Q: What does SevenNet-l3i5 (machine-learned potential) give for tetragonal Al5CoMoTi [No. 123] (uniaxial strain ∥ [100]: +1.5%)?
A: The volume is 14.8 Å³/atom.

Q: What does DFT-PBE give for AgCu3O2 [R-3m]?
A: The volume is 15.0 Å³/atom.

Task: estimate the DFT-PBEsol result for rhombohedral In5Cl9 [No. 167] (at p = 6 GPa).
Answer: volume 22.2 Å³/atom

In experiments on NiSi2 (Fm-3m), the volume is 13.17 Å³/atom (diffraction).
Q: What does RPBE give for cubic NiSi2 [No. 225]?
A: The volume is 13.8 Å³/atom.